When cubic BaCaHf₂O₆ (Fm3̄m, cubic) (lattice fixed to that of BaCaTi₂O₆) is calculated with PBEsol+U, the calculated smallest direct gap is 3.607 eV. We ran PBEsol on Pb4SSe2Te (Cm) (-0.75% biaxial strain in the (100) plane) (remark: doubtful: the gap is so narrow that the bands may be inverted) and found that its hole mass (harmonic mean over directions) is 0.102 m_e. When monoclinic Ag₃Cu₃Sn₂ (Pm, monoclinic) is calculated with PBEsol, the formation energy is 0.02 eV/atom. As measured, ZnO0.5S0.5 (alloy) has a band gap of 2.6 eV (films by pulsed laser deposition and ALD). We ran HSE06@PBE on monoclinic Zn₂SO (Cm, monoclinic) and found that its calculated band gap is 2.66 eV. When hexagonal Y₂In (P6₃/mmc, hexagonal) is calculated with PBEsol, the density of states within about 0.2 eV of the Fermi level is 1.304 states/eV per atom. Experiment gives AuCu (P4/mmm) at ambient pressure a volume of 14.39 Å³/atom (diffraction). When L10 AuCu (at p = 4.5 GPa) is calculated with PBE, the volume is 14.6 Å³/atom. When Li3Pb (Fm-3m) is measured, the density is 5.06 g/cm³ (β-Li3Bi type, X-ray density, X-ray diffraction) and a = 6.687 Å (295 K, X-ray diffraction). When cubic Li₃Pb (Fm3̄m, cubic) is calculated with PBE, the density is 5.037 g/cm³, the mean distance to the nearest neighbour is 2.901 Å, the lattice constant a is 6.700 Å and the mean distance from the Pb site to its 8 nearest neighbours is 2.901 Å. When monoclinic In₃Ga₃Al₂N₈ (Cm, monoclinic) (+3% (100) biaxial strain, out-of-plane dimension fixed) is calculated with LDA, the calculated band gap is 0.71 eV.